Computed values

crystal; symmetry; system; method; remark; result; observed
GaIn3AsSb3; Pm, monoclinic; -; optB88-vdW; -; calculated bandgap energy 0.00 eV; -
CuPS3; P4_2/mnm, tetragonal; at a pressure of 4 GPa; GAM; -; direction-averaged hole mass m_h (harmonic mean) 1.533 mₑ; -
cadmium diphosphide; Pna2_1, orthorhombic; +2% (100) biaxial strain; HSE12; -; calculated E_g^dir 2.411 eV; unstrained CdP2 (P43212): band gap 2.02 eV (single crystal, 293 K)
B5P2AsSb2; Imm2, orthorhombic; -; vdW-DF; -; direction-averaged hole mass m_h (harmonic mean) 0.249 mₑ; -
Sr4Li4AsPBi2; P-6m2; -; M05-2X; -; calculated E_g^dir 3.773 eV; -
Ga3Al3Ag8; Pm, monoclinic; Pm configuration, 42% heteroatomic pairs; HSE12s; -; calculated bandgap energy 0.00 eV; -
B11 AuTi; -; -0.8% strain applied along the [001] axis; SCAN; -; "N(E) within ~0.2 eV of E_F 0.514 states/eV per atom; mean magnitude of the group velocity on the Fermi surface 4.118 10⁵ m/s; strain-induced change in total energy 0.312 meV per atom; tension-positive uniaxial stress -0.637 GPa"; -
Pd5Pt2Co; I4/mmm, tetragonal; -; MS0; doubtful; "N(E) within ~0.2 eV of E_F 1.315 states/eV per atom; spin polarization ratio near the Fermi energy -34.53 %"; -